Computed values

Compound; Symmetry; System; Functional; Result; experiment
Ir2Hf; P63/mmc; -; DFT-PBE; net moment 0.00 μB per atom; -
BiYTe; P4/nmm; -; DFT (r2SCAN); energy of formation -1.18 eV per atom; -
GaTi2N MAX phase; -; -; r²SCAN+rVV10; "share of sunlight that a flat surface absorbs 45 %; plasmonic quality −ε1/ε2 at 1550 nm 0.00; reflectance at 1550 nm 60 %; transmittance of daylight through a film 10 nm thick 19 %; contrast of the reflectance between polarisations at 1550 nm 3 points; ratio of the second-greatest to the greatest of the three principal plasma energies 1"; -
AlZn2CuS4; I-4; temperature: 300, bands: hse06, carriers: holes, doping: 19; r²SCAN's bands fitted to HSE06's (with spin-orbit coupling); band gap of the bands used, in HSE06 with spin-orbit coupling 3.04 eV; -
Pr2O2Te; I4/mmm; -; DFT (r2SCAN); volume 21.9 Å³ per atom; volume 21.16 Å³/atom (diffraction)
Tl2LaSr; Fm-3m; -; DFT-PBEsol; "logarithmic mean energy of the phonons that couple 5.9 meV; London penetration depth without defects 57 nm; coherence length without defects 172 nm; spread of the superconducting gap over the Fermi surface 14 %; product of λ and the phonons' mean square energy 44 meV²"; -
CdMgBa2Te4; Pmc21; temperature: 300, bands: hse06, carriers: electrons, doping: 19; phonons at Γ and the response to a field (r²SCAN); "static permittivity, as AMSET was given it 15.2; polar phonon's effective energy 14 meV"; -
Nb2CP MAX phase; -; -; r²SCAN+rVV10; net moment 0.00 μB per atom; -
SbI3; Cc; -; r²SCAN, of the electrons alone; "birefringence 0.430; refractive index 2.678"; SbI3 (R-3): size of the birefringence 0.46 (single crystal, at 700 nm, 295 K, uniaxial negative), refractive index 2.78 (at 589 nm, 298 K)
Ta2Ti2O; C2/m; -; DFT (r2SCAN); volume 14.6 Å³ per atom; -
Mo3Hg2Te3; Cmcm; -; r²SCAN+rVV10; "energy above competing phases 5 meV/atom; states at Fermi level 0.22 per eV per atom"; -
BaTaO3; Pm-3m; -; linear response in PBEsol; electron-phonon coupling λ 0.20; -